formula; space group; system; observed; functional; calculated band gap E_g [eV]
GeSSe; P3m1; -1.5% uniaxial strain along [0001], other dimensions held; -; HSE06 hybrid DFT; 0.68
B3As2Sb; P3m1; -; -; optB86b-vdW; 0.72
antifluorite Li2Se; Fm-3m; -2% [111] uniaxial strain; -; HSE06@PBE; 3.71
NaI; Fm-3m; -; band gap 5.8 eV; HSE06 hybrid DFT; 4.89
CsCl-type CsBr; -; -; band gap 7.3 eV; PBE0; 6.42
CaCl2; Fm-3m; -; CaCl2 (Pnnm): band gap 10.5 eV (single crystal, XPS and quantum yield); DFT (PBEsol); 4.70
ordered Mg0.5Zn0.5S0.5Se0.5; P3m1; (0001)-plane biaxial strain: -0.5%; -; DFT (PBEsol); 1.64
BaBe2N2; I4/mcm; using the SrBe2N2 cell parameters; -; DFT-LDA; 1.24